First-principles data

compound	symmetry	case	experiment	functional	result
GdO4Ta	P2/c, no. 13	-	a = 5.17 Å (on the paper's own axes)	PBEsol	lattice parameter along the a axis 5.155 Å; cell length b 5.476 Å; c-axis lattice parameter 5.336 Å; volumetric mass density 8.934 g/cc; average distance from each atom to its closest neighbor 1.986 Å; angle between the a and c axes of the conventional cell 96.99 °
Mo3InTe3	P63/m	-	a = 9.381 Å	r²SCAN	lattice parameter along the a axis 9.618 Å; c-axis lattice parameter 4.591 Å; volumetric mass density 7.094 g/cc; average distance from each atom to its closest neighbor 2.854 Å; min. Mo–1NN distance 2.634 Å; distance from Mo to its farthest first-shell neighbor 2.885 Å
BiCr2FeO6	R3, no. 146	-	-	PBE+U	lattice parameter along the a axis 5.340 Å; c-axis lattice parameter 14.15 Å
C2SiZr	R3m, no. 160	-0.8% [0001] uniaxial strain	-	PBEsol	lattice parameter along the a axis 3.294 Å; c-axis lattice parameter 16.75 Å; volumetric mass density 4.538 g/cc; average distance from each atom to its closest neighbor 1.966 Å; min. Zr–1NN distance 2.109 Å; distance from Zr to its farthest first-shell neighbor 2.228 Å